When ordered CdSiP0.5Sb0.5As (space group C2) is calculated with r2SCAN0, the volume is 24.3 Å³/atom. We ran DFT-PBEsol on NaGaS2 (space group I-42d) and found that its formation energy is -0.97 eV per atom. When pyrite-type platinum diphosphide is calculated with HISS+SOC, the theoretical min. direct gap is 2.629 eV. When Zr5In3 (space group Cmmm) is calculated with rSCAN, the electronic DOS in a window of about ±0.2 eV centered on the Fermi energy is 0.849 states/eV per atom. Experimentally, unstrained Mn2CoAl (F-43m) has a saturation moment per atom of 0.515 μB (polycrystal, 5 K, SQUID VSM magnetisation). When Mn2CoAl (space group F-43m) (under +3% shear between [110] and [001]) is calculated with r2SCAN+rVV10 (remark: doubtful: the run may have ended in a false, metastable or unconverged electronic or spin state), the magnetic moment per atom is 2.00 μB/atom. We ran HISS on Ba2Cd2Au4ZnAg (space group C222) and found that its volume is 25.2 Å³/atom. When W2V2CN3 (space group Cmmm) is calculated with hybrid DFT (HSE06) (remark: without LO-TO splitting), the highest-frequency Γ mode without LO–TO splitting is 801 cm⁻¹. We ran hybrid DFT (HSE06) on ordered NaSn0.5Ge0.5Cl3 (space group R3) (in the Na2SnGeBr6 lattice) (remark: doubtful: a control may not isolate what it is meant to, or may not be quite as described) and found that its theoretical min. direct gap is 5.184 eV. We ran DFT-PBEsol on SrRuO4F (space group C2/m) (in the CaRuO4F lattice) and found that its magnetic moment per atom is 0.14 μB/atom. We ran hybrid DFT (HSE06) on ordered Cd0.2Mg0.8S0.2Te0.8 (space group Imm2) and found that its volume is 31.7 Å³/atom. When Hf2Nb3V3S12 (space group P1) is calculated with DFT-PBEsol (remark: doubtful), the reciprocal of the direction-averaged inverse hole effective mass is 1.795 m_0. We ran MACE-MPA-0 (machine-learned potential) on V5Pd (space group Cmmm) (1.5 GPa) (remark: without LO-TO splitting) and found that its highest-frequency Γ mode without LO–TO splitting is 253 cm⁻¹.